Calculated properties

compound	symmetry	case	functional	remark	result	expt.
BaSrHfTiO6	Pmm2	-1.5% biaxial strain in the (001) plane	DFT-LDA	-	static dielectric constant ε_0 38.9	-
monoclinic SnSi2O6	C2, #5	-	DFT-LDA	doubtful: it includes the strain energy of another functional's geometry	formation energy per atom -2.60 eV/atom	-
hexagonal close-packed Mo	-	at 6 GPa	r2SCAN meta-GGA	-	atomic volume 15.6 Å3/atom	Mo (Im-3m) at ambient pressure: volume 15.57 Å³/atom (diffraction)
fluorite-type CoSi2	Fm-3m, #225	-	DFT (PBEsol)	-	atomic volume 12.5 Å3/atom	volume 12.87 Å³/atom (diffraction)
4H-SnS2	P63mc	-	PBE+D3(BJ)	-	atomic volume 22.5 Å3/atom	-
cubic WO3	-	uniaxially strained by -4.5% along [001], zero transverse strain	DFT (PBEsol)	doubtful	directionally averaged hole effective mass (harmonic mean) 1.691 m₀	-
rhombohedral Sb2Se3	R-3m	-	SevenNet-l3i5+D3(BJ) (machine-learned potential)	-	atomic volume 25.9 Å3/atom	Sb2Se3 (Pnma): volume 27.09 Å³/atom (diffraction)
orthorhombic GePb2O6	C222, #21	-	r2SCAN meta-GGA	-	crystal density 4.880 g/cc; mean nearest-neighbour (NN) spacing 1.878 Å; length of lattice vector a 5.881 Å; unit-cell parameter b 10.08 Å; c-axis lattice parameter 6.696 Å; ⟨d_NN⟩ (Pb site, 4-fold coordination) 2.046 Å	-